Q: What does HSE06 give for Zn2GeS4 [I-4, No. 82]?
A: The theoretical band gap is 3.11 eV.

Q: What does isotropic Eliashberg theory in PBEsol give for AgPd3O3 [Pmm2, No. 25]?
A: The superconducting temperature by isotropic Eliashberg theory is 0.0 K.

Task: estimate the a learned potential, quasi-harmonic to first order, on a structure that the potential relaxed and DFT didn't result for BaSrPt [R3m, No. 160].
Answer: mean linear thermal expansion at 300 K by a learned potential 11.9 10⁻⁶/K, mean linear thermal expansion from 300 to 1000 K by a learned potential 12.1 10⁻⁶/K, mean Grüneisen parameter at 300 K by a learned potential 0.66, thermal pressure coefficient at 300 K by a learned potential 0.67 MPa/K, thermal expansion along a at 300 K by a learned potential 11.9 10⁻⁶/K and thermal expansion along b at 300 K by a learned potential 11.9 10⁻⁶/K

Task: estimate the r2SCAN result for Rb6Cd8O11 [C2/c, No. 15].
Answer: density 5.38 g/cm³, energy above competing phases 37 meV/atom and cohesive energy 2.99 eV/atom

Task: estimate the a fit to the RPA's screening (on r2SCAN's bands) result for ordered Ba0.5Sr0.5Se0.5S0.5 [R3m, No. 160].
Answer: inverse range of the screening 1.21 Å⁻¹

Q: What does PBEsol give for Na5Sb2H [P4mm, No. 99]?
A: The volume is 25.9 Å³/atom.

Q: What does r2SCAN+rVV10 give for Na2PtS2 [Cmc21, No. 36]?
A: The density is 5.16 g/cm³, the energy above competing phases is -23 meV/atom and the cohesive energy is 3.92 eV/atom.

In experiments on ZnSO4 (Pnma), the volume is 11.55 Å³/atom (diffraction).
Task: estimate the r2SCAN+rVV10 result for ZnSO4 [Cmcm, No. 63].
Answer: volume 10.9 Å³/atom